## HCoS2 (Cmcm, orthorhombic)
DFT-LDA results
average DOS within approximately ±0.2 eV of the Fermi level: 0.241 states/eV per atom

## WCo6 (I4/mmm, tetragonal)
DFT (PBEsol) results
density: 11.44 g/cm³
avg. NN distance rNN: 2.435 angstrom
a-axis lattice constant: 2.560 angstrom
length of lattice vector c: 23.79 angstrom
⟨dNN⟩ (Co site, 8-fold coordination): 2.448 angstrom

## RbKAu2 (Fm-3m), at 2 GPa
DFT (PBEsol) results
lowest Γ-point phonon frequency excluding acoustic modes (imaginary reported as negative): 40.57 cm⁻¹

## PbSnSSe (R3m, rhombohedral), +1% equibiaxial strain in (0001)
DFT (PBEsol) results
a-axis lattice constant: 4.224 angstrom
length of lattice vector c: 20.26 angstrom
density: 6.954 g/cm³
avg. NN distance rNN: 2.931 angstrom
shortest Pb–neighbor distance in the first coordination shell: 2.962 angstrom
largest Pb–ligand distance in the first coordination shell: 3.038 angstrom

## ordered Na0.5Li0.5H (P4/mmm, tetragonal)
PET-OMAD-S+D3(BJ) (machine-learned potential) results
cell volume per atom: 10.2 Å3/atom

## Ga2AlN2P (P3m1, trigonal), -0.75% equibiaxial strain in (0001)
PET-MAD-S 1.6 (machine-learned potential) results
cell volume per atom: 13.5 Å3/atom

## vacancy-ordered double perovskite cesium chloroplatinate, +0.5% strain applied along the [111] axis
DFT (PBEsol) results
lowest Γ-point phonon frequency excluding acoustic modes (imaginary reported as negative): 48.49 cm⁻¹
one-third of the trace of the high-frequency dielectric tensor: 3.235
static refractive index n(0) averaged over directions: 1.799
experimental value: unstrained Cs2PtCl6 (cubic I1_1, Fm-3m): refractive index = 1.757 (at 589 nm)

## Sr2TiPbO6 (I4/m, tetragonal)
r2SCAN meta-GGA results
theoretical energy band gap: 1.92 eV

## Fe15Co (Pm-3m), +2% uniaxial strain along [001]
MEAM (force field) results
cell volume per atom: 11.8 Å3/atom

## GaBNAs (P-6m2, hexagonal), constrained to the GaBNP lattice
DFT-LDA results
theoretical energy band gap: 0.65 eV

## MnFe2CoNi8 (P4/mmm, tetragonal), -1.5% strain applied along the [001] axis
PET-OMat-S (machine-learned potential) results
elastic strain energy: 1.194 meV atom⁻¹
uniaxial stress (+ tensile, − compressive): -2.246 GPa

## FeB-type hafnium monosilicide (Pnma, orthorhombic), +2% strain applied along the [100] axis
MACE-MPA-0 (machine-learned potential) results
elastic strain energy: 4.048 meV atom⁻¹
uniaxial stress (+ tensile, − compressive): 3.761 GPa

## BaCaTi2O6 (P4/mmm, tetragonal)
rigid-ion Morse (force field) results
cell volume per atom: 12.1 Å3/atom

## tetragonal perovskite PTO
DFT (PBE) results
remark: doubtful: it relaxed to a cell whose proportions differ from the given one's by over 8%
cell volume per atom: 14.1 Å3/atom
experimental value: volume = 12.66 Å³/atom (90 K, diffraction)

## Ag2NiSn (Pm, monoclinic), +0.75% equibiaxial strain in (001)
PW91 results
theoretical energy band gap: 0.00 eV

## Pb2TiZrO6 (P4/mmm)
BLYP results
theoretical lowest direct bandgap: 2.365 eV

## Ga4Te2SeS (P3m1)
PBE+D3 results
remark: doubtful: it includes the strain energy of another functional's geometry
E_f: -0.47 eV/atom

## Ni6GeSi2 (P-62m, hexagonal)
DFT (PBEsol) results
density: 8.071 g/cm³
avg. NN distance rNN: 2.331 angstrom
a-axis lattice constant: 6.434 angstrom
length of lattice vector c: 2.760 angstrom
average distance from the Ni site to its first coordination shell: 2.517 angstrom

## Cu3Ni (Pm-3m, cubic)
DFT (PBEsol) results
compression modulus: 181 GPa

## CaZn5O6 (P31m, trigonal)
MACE-MPA-0 (machine-learned potential) results
remark: without LO-TO splitting
top zone-centre optical mode: 523 cm⁻¹

## ordered Sn0.5Si0.5C (P3m1, trigonal)
PET-MAD-S 1.6+D3(BJ) (machine-learned potential) results
lowest Γ-point phonon frequency excluding acoustic modes (imaginary reported as negative): 69.69 cm⁻¹

## Cd2HgZnS4 (P3m1, trigonal), ordered, space group P3m1, 30% unlike pairs
DFT (PBEsol) results
E_f: -0.54 eV/atom

## V2Te3 (R-3, rhombohedral), +2% equibiaxial strain in (0001)
DFT (PBEsol) results
net magnetic moment μ: 0.81 μ_B/atom

## Sb4S4BrI3 (Pm, monoclinic), +0.5% strain applied along the [001] axis
HSE06@PBE results
remark: doubtful: the step to a band edge, which was taken from another method's bands, may not hold here
theoretical lowest direct bandgap: 2.241 eV